Experiment gives unstrained Si2N2O (Cmc21) a volume of 11.70 Å³/atom (diffraction). Within GGA-PBE, sinoite (disilicon dinitride oxide) (+3% biaxial strain parallel to (010)) is found to have a V/N of 12.7 Å3/atom.